Computed values

When monoclinic GaIn₅P₄Sb₂ (Cm) is calculated with PET-OMat-S (machine-learned potential), the volume is 28.5 Å3/atom.
We ran DFT (LDA) on α-tellurium dioxide (P4₁2₁2) (+2% [001] uniaxial strain) and found that its volume is 13.9 Å3/atom. As measured, unstrained TeO2 (P41212) has a volume of 14.70 Å³/atom (diffraction).
We ran PET-OMAD-S (machine-learned potential) on orthorhombic Al₄Pt₂Ta₂Nb (C222) (at 4 gigapascals) and found that its volume is 15.7 Å3/atom.
When orthorhombic PtSiGe (Imma) is calculated with MACE-MPA-0 (machine-learned potential), the volume is 17.6 Å3/atom.
We ran DFT-PBEsol on tetragonal NbHf₂Ge₂ (P4/mbm) and found that its volume is 17.6 Å3/atom.
We ran PET-OMAD-S (machine-learned potential) on orthorhombic WInN₃ (Pmc2₁) (under biaxial strain of +2% in the (001) plane) and found that its volume is 12.7 Å3/atom.
When monoclinic Bi₆S₂Se₂Te₅ (C2/m) is calculated with rev-vdW-DF2, the volume is 32.1 Å3/atom.
We ran DFT-r2SCAN on cubic Cu₃ZrS₄ (P4̄3m) and found that its volume is 21.3 Å3/atom.
We ran PET-OMat-S+D3(BJ) (machine-learned potential) on monoclinic Cu2SiS3 (Cc) (+1.5% biaxial strain in the (001) plane) and found that its volume is 17.4 Å3/atom.
We ran optB88-vdW on BiO2 (Fm-3m) and found that its volume is 14.4 Å3/atom. Experiment gives BiO2 (P21/m) a volume of 23.80 Å³/atom (298 K, diffraction).
We ran PET-OMat-S (machine-learned potential) on trigonal Sn₂Ge₁₃Si (P3m1) and found that its volume is 25.2 Å3/atom.
When orthorhombic V₂ZrC₂ (Immm) is calculated with MACE-MPA-0 (machine-learned potential), the volume is 12.3 Å3/atom.
We ran r²SCAN+rVV10 on tetragonal RhTi (under biaxial strain of -2% in the (001) plane) and found that its volume is 14.4 Å3/atom. In experiments on unstrained RhTi (P4/mmm), the volume is 14.95 Å³/atom (diffraction).
We ran DFT-PBEsol on orthorhombic CuNi₃ (Pmm2) and found that its volume is 10.6 Å3/atom.
When rhombohedral KNbO3 (R3m) is calculated with vdW-DF-cx, the volume is 13.2 Å3/atom. In the lab, KNbO3 (P4mm) shows a volume of 12.98 Å³/atom (diffraction).
When monoclinic AuSrSe₂ (C2/m) is calculated with r²SCAN+rVV10 (remark: doubtful: the cells may differ in a second way, such as a distortion that only some of them made, so their differences needn't come from the stated change), the volume is 26.6 Å3/atom.
We ran MACE-MPA-0 (machine-learned potential) on PbTiAs2O8 (P-3) and found that its volume is 14.2 Å3/atom.
When GeSn8C (R3m) (at 1.5 GPa) is calculated with PET-OMat-S (machine-learned potential), the volume is 30.2 Å3/atom.
When triclinic C₁₀H₈Br₂F₂N₂Pt (P1̄) (at 0.5 gigapascals) is calculated with rVV10, the volume is 11.8 Å3/atom.
We ran PET-OMat-S (machine-learned potential) on orthorhombic PdPtCo₂ (Pmmm) and found that its volume is 13.4 Å3/atom.
When orthorhombic CuTa₂ (Fmmm) is calculated with vdW-DF-cx, the volume is 15.7 Å3/atom.
We ran vdW-DF2 on TaCo4Al5 (P4/mmm) (+1% biaxial strain in the (001) plane) and found that its volume is 13.3 Å3/atom.
When trigonal TaZrSe₂Te₂ (P3̄m1) (at 0.5 gigapascals) is calculated with rVV10, the volume is 26.5 Å3/atom.
When monoclinic ZrPbP₂O₈ (C2/m) is calculated with DFT-r2SCAN, the volume is 14.2 Å3/atom.
We ran DFT-PBEsol on orthorhombic Hg₅STe₄ (Imm2) and found that its volume is 32.7 Å3/atom.
We ran EAM (force field) on tetragonal PdCo₅ (P4/mmm) and found that its volume is 11.9 Å3/atom.
We ran DFT-PBEsol on TiRhCoTl (I-4m2) and found that its volume is 14.9 Å3/atom.
We ran HISS on cubic OsTiSr₂O₆ (Fm3̄m) and found that its volume is 11.8 Å3/atom.
We ran MACE-MPA-0 (machine-learned potential) on monoclinic Ta₃HfC₄ (C2/m) and found that its volume is 11.4 Å3/atom.
When tetragonal GaInCuAgSe₄ (I4̄) (under biaxial strain of +1% in the (100) plane) is calculated with DFT-PBEsol, the volume is 24.4 Å3/atom.
When tetragonal W₂Sr₃N₆ (I4/mmm) is calculated with PET-MAD-S 1.6 (machine-learned potential), the volume is 14.8 Å3/atom.
We ran MACE-MPA-0 (machine-learned potential) on rhombohedral NdNaO₂ (R3̄m) and found that its volume is 15.9 Å3/atom.